First-principles data

With PET-MAD-S 1.6 (machine-learned potential), we obtain for BaGa2H2 (P-3m1) a volume of 17.5 Å³/atom. Experiment gives BaGa2H2 (P-3m1) a volume of 17.40 Å³/atom (diffraction).
Calculations on ordered PbSe0.5Te0.5 (R-3m) ((0001) biaxial strain, ε = -0.5%) with DFT (PBE) yield a volume of 32.3 Å³/atom.
With GW (G0W0 from PBEsol), we obtain for the scandium gallium arsenide ScGaAs2 (P3m1) (at 4 gigapascals) a calculated band gap of 1.55 eV.
With DFT (PBEsol), we obtain for Ga4Al2P3As3 (P3m1) (ε_[11-20] = -0.5%, uniaxial) a hole mass (harmonic mean over directions) of 0.228 m_e, an energy relative to the unstrained cell of 0.234 meV/atom and a uniaxial stress, positive in tension of -0.616 GPa.
Calculations on ordered Mg0.5Zn0.5O (R-3m) ((0001) biaxial strain, ε = -1.5%) with DFT (PBE) yield a lowest optical phonon at the zone centre (negative if imaginary) of 156.0 cm⁻¹.
With DFT (PBE), we obtain for intermetallic Ti4CoAl7 (Imm2) a volume of 15.4 Å³/atom.
Calculations on ordered AlAs0.75P0.25 (P-43m) with SCAN yield an elastic constant C44 of 60.45 GPa, a Poisson's ratio (Hill average) of 0.256, a Vickers hardness (empirical estimate) of 6.905 GPa, a longitudinal speed of sound in a polycrystal of 6.400 km/s, a transverse speed of sound in a polycrystal of 3.666 km/s and an elastic Debye temperature of 431.6 K.
With RPBE, we obtain for intermetallic TiTaCu2 (Pmm2) a volume of 15.4 Å³/atom.
Calculations on the chromium oxide CrO3 (Ama2) (ε_[001] = +1.5%, uniaxial) with PBE+D3(BJ) yield a volume of 14.7 Å³/atom. When unstrained CrO3 (Ama2) is measured, the volume is 14.71 Å³/atom (diffraction).
Calculations on the lead zirconium titanium oxide Pb3ZrTi2O9 (Cm) with DFT-LDA (remark: doubtful: it includes the strain energy of another functional's geometry) yield a formation energy of -2.67 eV/atom.
Calculations on Si5Ge7P16 (P1) with DFT (PBE) yield a formation energy of 0.07 eV/atom.
Calculations on ordered W0.5Mo0.5O3 (P4cc) with DFT (PBEsol) yield a calculated band gap of 0.75 eV.
Calculations on LaGaTe2H2 (Pmm2) with PET-MAD-S 1.6 (machine-learned potential) yield a lowest optical phonon at the zone centre (negative if imaginary) of -56.01 cm⁻¹.
Calculations on Si4CGe3 (Amm2) (-3% uniaxial strain along [100]) with PET-OMAD-S (machine-learned potential) yield an energy relative to the unstrained cell of 6.756 meV/atom and a uniaxial stress, positive in tension of -4.024 GPa.
Calculations on BPTe4 (I222) with PBE+D3(BJ) yield a volume of 27.9 Å³/atom.
With r2SCAN meta-GGA, we obtain for the calcium lead niobium oxide CaPbNb2O6 (P4/mmm) a density of states within about 0.2 eV of the Fermi level of 0.319 states/eV per atom.